Measurements on unstrained SiC (phase not stated) find a band gap of 3.26 eV. According to GW (G0W0 from PBE), trigonal silicon carbide in P3m1, #156 ((0001)-plane biaxial strain: +0.75%) has a calculated energy gap of 1.38 eV.
According to PBE, GaAl2Sb2As in I-4m2 (remark: without LO-TO splitting) has a highest-frequency Γ mode without LO–TO splitting of 337 cm-1.
At the LDA level, 2H-tin disulfide in P3̄m1, #164 (external pressure of 1.5 GPa) shows a lowest zone-center optical phonon frequency (negative if imaginary) of 210.7 cm-1.
As measured, Li (Im-3m) has a C44 of 9.6 GPa (single crystal), a plasma energy of 6.4 eV (Drude fit to optical data) and a Poisson's ratio of 0.36 (bcc, polycrystal, derived from measured elastic moduli). According to AM05, bcc lithium metal has a C44 of 10.83 GPa, a free-carrier plasma energy averaged over all directions of 6.671 eV, a ⟨ρλ⟩ (orientational average) of 9.499 10⁻¹⁶ Ω m² and a Poisson's ratio (Hill) of 0.358.
As measured, unstrained Pd (Fm-3m) has a plasma energy of 6.5 eV (crystalline, Drude fit), a plasma energy of 5.5 eV and a plasma energy of 6.5 eV (crystalline, Drude range up to 0.16 eV, damping 0.16 eV, optical). According to r2SCAN, fcc palladium (uniaxial [001] strain of +2.4%) has a density of states N(E) averaged over approximately E_F ± 0.2 eV of 2.050 states/eV per atom, a mean magnitude of the group velocity on the Fermi surface of 2.921 10⁵ m/s, a free-carrier plasma energy averaged over all directions of 7.285 eV, a Drude ħω_p (ab-plane component) of 7.289 eV, a Drude ħω_p (c-axis component) of 7.276 eV and a ⟨ρλ⟩ (orientational average) of 4.331 10⁻¹⁶ Ω m².
At the SevenNet-l3i5 (machine-learned potential) level, trigonal HfZrCO in P3m1, #156 shows a ΔH_f of -1.73 eV per atom.
At the PBE+D3(BJ) level, tetragonal Na₂HgO₂ in I4/mmm, #139 shows a calculated direct band gap of 1.851 eV.
At the PBE level, cubic NbMo in Pm3̄m, #221 shows a V/N of 16.8 Å3/atom.